Calculated properties

CdNaP (Pnma) was studied in DFT (r2SCAN), where its effective hole mass m_h* along the direction of largest mass equals 0.99 m_e, its energy separation to the next band at the valence band maximum equals 0.02 eV, its minimum energy separation to the next conduction band for states near the CBM equals 0.39 eV, its closest approach in energy of the top valence band to the next lower band around the VBM equals 0.00 eV and its larger of mean m_e* and mean m_h* at the r²SCAN level equals 0.69 m_e. C2N2Se2Sr (C2/c) was studied in hybrid DFT (HSE06), where its calculated energy band gap equals 4.4 eV. Within r2SCAN+rVV10, from the Fermi surface, C2HfTa (P4/nmm) is found to have a mean plasma frequency of 5.56 eV. Within DFT-PBE, Ba2GaH9Zn (R3) is found to have a ρ_calc of 3.94 g cm⁻³, a decomposition energy (negative if stable) of 16 meV/atom and an atomization energy per atom of 2.41 eV/atom. Within a thermal average over PBEsol's bands (fitted to HSE06's), B2 rubidium hydride (carriers: holes) is found to have a conductivity effective mass of holes from the HSE06 band structure of 0.551 m_e. Within DFT (r2SCAN), ordered Na0.5Li0.5VO3 (C2/c) is found to have an enthalpy of formation of -2.5 eV/atom. Within DFT (r2SCAN), Al3Ga2OsTh3 (P-62m) is found to have a resistivity ρ at 300 K of 58 μΩ-cm. Within DFT (LDA), Y2CdH2 (I4/mmm) is found to have a cell volume per atom of 16 Å³/atom. Within r2SCAN+rVV10, Ac2BaTe4 (I-42d) is found to have an ε(0) of 17. Within DFT (r2SCAN), AlBO8PV (P2) is found to have a ρ_calc of 2.49 g cm⁻³, a decomposition energy (negative if stable) of 55 meV/atom and an atomization energy per atom of 6.01 eV/atom. Within r2SCAN+rVV10, K2O3S2 (Pnma) is found to have a cell volume per atom of 18 Å³/atom. Within a learned potential, on a structure that the potential relaxed and DFT didn't, B3BeP3V5 (P3m1) is found to have a MLIP-relaxed volume (no DFT relaxation) of 10.63 Å³/atom, a MLFF formation energy E_form of the MLFF-optimised structure without DFT re-optimisation of -0.725 eV/atom and a ML-potential decomposition energy (negative if stable, structure relaxed by the potential and not by DFT) of 43 meV/atom. YAl2Si2 (P-3m1) was studied in isotropic Eliashberg theory in PBEsol, where its T_c (isotropic Migdal–Eliashberg) equals 0.0 K. GePa (Fm-3m) was studied in DFT (r2SCAN), where its electrical resistivity of a square nanowire 8 nm wide at 300 K (r2SCAN) equals 25.5 μΩ-cm. CdSe (Fm-3m) was studied in r2SCAN+rVV10, where its enthalpy of formation equals -0.7 eV/atom. Experimentally, CdSe (hexagonal, P63mc) has a formation enthalpy of -144.8 kJ/mol (298 K). Mo2S2Se4W (P3m1) was studied in hybrid DFT (HSE06), where its calculated energy band gap equals 0.9 eV. Within DFT (r2SCAN), full-Heusler GeMnRu2 is found to have a spin polarization of the current (negative for minority spin) of 0.0 %, a min. plasma freq. over all directions of 3.77 eV, a highest Drude plasma frequency along any direction of 3.77 eV, a ρλ product of 13.7 10⁻¹⁶ Ω m², a (ρλ)_min (best transport axis) of 13.7 10⁻¹⁶ Ω m² and a resistivity times electron mean free path along the axis where the product is largest of 13.7 10⁻¹⁶ Ω m². Within DFT (r2SCAN), cesium hexafluorogermanate (Fm-3m) is found to have an electronic contribution to the dielectric constant from r2SCAN of 1.96. Within r2SCAN+rVV10, manganese phosphorus trisulfide (C2/m) is found to have an effective hole mass m_h* along the direction of largest mass of 8.48 m_e, an energy separation to the next band at the valence band maximum of 0.24 eV, a minimum energy separation to the next conduction band for states near the CBM of 0.53 eV and a closest approach in energy of the top valence band to the next lower band around the VBM of 0.12 eV. Within hybrid DFT (HSE06), sodium calcium sulfate (C2/c) is found to have a calculated energy band gap of 7.6 eV. Within DFT (r2SCAN), K2O6SbTa (P23) is found to have a ρ_calc of 5.26 g cm⁻³, a decomposition energy (negative if stable) of 33 meV/atom and an atomization energy per atom of 5.25 eV/atom. CuAl2AsSe2 (I-4m2) was studied in DFT (r2SCAN), where its longitudinal elastic modulus (AMSET input) equals 120 GPa, its ε_∞ used in AMSET equals 7.4, its ε_s (AMSET input) equals 9.4, its effective polar-optical-phonon (POP) energy equals 41 meV, its valence-band deformation potential equals 1.4 eV and its maximum p-type thermoelectric figure of merit at 300 K (assumed κ_L) equals 0.38. YInO3 (R3c) was studied in DFT (r2SCAN), where its cell volume per atom equals 14 Å³/atom. Experimentally, YInO3 (P63cm) has a volume of 13.86 Å³/atom (diffraction). Within DFT (r2SCAN), CdH6IrK (F-43m) is found to have a calculated energy band gap of 0.7 eV.